{"compound": "SbInF₆", "space_group": "R3̄", "method": "SCAN+rVV10", "theoretical bandgap energy [eV]": 3.59}
{"compound": "hafnium disulfide", "space_group": "R3̄m", "system": "uniaxially strained by +1% along [0001], zero transverse strain", "method": "PBE0", "remark": "doubtful: the step to a band edge, which was taken from another method's bands, may not hold here", "theoretical bandgap energy [eV]": 2.73, "experimental value": "unstrained HfS2 (CdI2-type layered hexagonal, P-3m1): band gap = 2.01 eV (single crystal, 300 K, optical absorption)"}